First-principles data

According to LAK, Ag3RbS2 [P-4m2] (at 0.5 GPa) has a volume per atom of 25.0 Å³ per atom. Experiment gives Ag3RbS2 (C2/m) at ambient pressure a volume of 23.08 Å³/atom (diffraction). At the GGA-PBEsol level, tetragonal Hg₃Zn₄Se₇ [I4̄m2] shows a volume per atom of 25.1 Å³ per atom. At the rVV10 level, rhombohedral GST124 [R3m] ([11̄00]–[0001] shear strain: +0.75%) shows a total energy per atom referenced to zero strain of 0.062 meV/atom and a shear stress τ of 0.081 GPa. At the r²SCAN level, cubic potassium tantalate [Pm3̄m] (ε = +2.4% along [001], all other strain components zero) shows a total energy per atom referenced to zero strain of 9.697 meV/atom and an axial stress under uniaxial loading (tensile positive) of 9.767 GPa. At the vdW-DF-cx level, In4GaP2Sb3 [R3m] (+2.4% biaxial strain in the (0001) plane) shows a volume per atom of 31.5 Å³ per atom. According to GGA-PBEsol, orthorhombic Ta₃VW₄ [Cmmm] has a resistivity ρ at 300 K of 6.9 uOhm cm. At the GGA-PBEsol level, orthorhombic LaYCu₂Ga₆ [Amm2] shows a volume per atom of 17.9 Å³ per atom. At the HSE level, orthorhombic CaAg₃Au₂ [Imm2] shows an average DOS within approximately ±0.4 eV of the Fermi level of 0.307 states/eV per atom, a maximum zone-centre vibrational frequency of the computational cell of 222.3 cm⁻¹ and a mixing energy relative to CaAu₅ and CaAg₅ in the F4̄3m structure of -48.08 meV/atom. At the mBEEF level, Ba3SrNb2O9 [P-3m1] (+3% uniaxial strain along [11-20]) shows a calculated band-gap energy of 3.35 eV. According to GGA-PBEsol, monoclinic Ga₂Al₂As₃Sb [C2] (remark: doubtful) has a total (electronic + ionic) dielectric constant of 14.4. According to SG4, orthorhombic NiTeSe [Pmn2₁] has a volume per atom of 19.3 Å³ per atom. According to BLYP, ScRuNiAl [F-43m] has a volume per atom of 15.0 Å³ per atom. At the GGA-PBEsol level, MgAg2SiTe4 [I-42m] shows a formation energy of -0.22 eV per atom. At the PBEsol on HSE06 bands+SOC level, chalcopyrite zinc tin nitride shows an electron mobility averaged over all directions at 300 K of 2404 cm² V⁻¹ s⁻¹, a μe in the basal plane at 300 K of 2394 cm² V⁻¹ s⁻¹, a c-axis component of the electron mobility tensor at 300 K of 2425 cm² V⁻¹ s⁻¹, an electron mobility along the stress direction at 300 K of 2425 cm² V⁻¹ s⁻¹, a mean transverse electron mobility (⊥ to the loading axis, 300 K) of 2394 cm² V⁻¹ s⁻¹ and a directionally averaged hole mobility at 300 K of 65.32 cm² V⁻¹ s⁻¹. Experimentally, ZnSnN2 (amorphous) has an electron mobility of 5.54 cm²/(V s) (nanostructure, film, 8.4e+18 carriers per cm³, Hall mobility, n-type, annealed at 350 °C, X-ray amorphous, nanocrystalline, Hall effect). According to TASK, trigonal B₃As₂Sb [P3m1] (-0.75% isotropic strain within the (101̄0) plane) has a calculated Eg^dir of 1.814 eV. At the r²SCAN level, triclinic ZnAlGaSe₂STe [P1] shows a K0 of 43 GPa.